{"compound": "WZ indium monophosphide", "method": "r2SCAN", "remark": "without LO-TO splitting", "ω_max(Γ) [cm-1]": 334, "measured": "InP (F-43m): highest zone-centre phonon = 304 cm⁻¹ (at room temperature, by Raman scattering, on a single crystal)"}
{"compound": "Ge2NBr", "system": "two-dimensional (2D) nanosheet, cell parameters taken from Ge2NI", "method": "PBE", "remark": "without LO-TO splitting", "ω_max(Γ) [cm-1]": 685}
{"compound": "BiSbTe3", "system": "two-dimensional (2D) nanosheet", "method": "PET-OMAD-S (machine-learned potential)", "remark": "without LO-TO splitting", "ω_max(Γ) [cm-1]": 171}
{"compound": "IrSi (iridium monosilicide)", "space_group": "Pm-3m", "method": "PBE", "remark": "without LO-TO splitting", "ω_max(Γ) [cm-1]": 175}
{"compound": "TiNb2N3", "space_group": "I4/mmm", "method": "PBE", "remark": "without LO-TO splitting", "ω_max(Γ) [cm-1]": 562}
{"compound": "Sb2STe2", "space_group": "R3m", "method": "r²SCAN+rVV10", "remark": "without LO-TO splitting", "ω_max(Γ) [cm-1]": 218}
{"compound": "CaPb2PSb", "space_group": "P3m1", "method": "PET-MAD-S 1.6 (machine-learned potential)", "remark": "without LO-TO splitting", "ω_max(Γ) [cm-1]": 240}
{"compound": "beta-TaNO", "method": "CHGNet 0.3.0 (machine-learned potential)", "remark": "without LO-TO splitting", "ω_max(Γ) [cm-1]": 690, "measured": "highest zone-centre phonon = 835 cm⁻¹ (powder, Raman at ambient conditions)"}
{"compound": "cadmium zinc sulfide CdZnS2", "space_group": "P3m1", "system": "cell parameters taken from CdZnSe2", "method": "LDA", "remark": "without LO-TO splitting", "ω_max(Γ) [cm-1]": 274}
{"compound": "magnesium zinc telluride Mg3Zn5Te8", "space_group": "Pm", "method": "MACE-MPA-0+D3(BJ) (machine-learned potential)", "remark": "without LO-TO splitting", "ω_max(Γ) [cm-1]": 271}
{"compound": "cubic SrTiO3", "space_group": "Pm-3m", "system": "+0.5% biaxial strain in the (001) plane", "method": "PBE", "remark": "without LO-TO splitting", "ω_max(Γ) [cm-1]": 509, "measured": "unstrained SrTiO3 (cubic perovskite, Pm-3m): highest zone-centre phonon = 546 cm⁻¹ (earlier experimental reports)"}
{"compound": "lead niobium titanium oxide Pb2NbTiO6", "space_group": "P4/mmm", "method": "SevenNet-l3i5 (machine-learned potential)", "remark": "without LO-TO splitting", "ω_max(Γ) [cm-1]": 547}
{"compound": "ZrS2 (zirconium disulphide)", "system": "two-dimensional (2D) nanosheet, in-plane strain: +1.5%, biaxial", "method": "r2SCAN", "remark": "without LO-TO splitting", "ω_max(Γ) [cm-1]": 338}
{"compound": "MgCdScGa3O8", "space_group": "R3m", "method": "MACE-MPA-0 (machine-learned potential)", "remark": "without LO-TO splitting", "ω_max(Γ) [cm-1]": 671}
{"compound": "Al4P2AsSb", "space_group": "R3m", "method": "PBE", "remark": "without LO-TO splitting", "ω_max(Γ) [cm-1]": 435}
{"compound": "Zr2CN", "space_group": "P4/mmm", "system": "uniaxial strain ε = +3% along [001]", "method": "PBE", "remark": "without LO-TO splitting", "ω_max(Γ) [cm-1]": 512}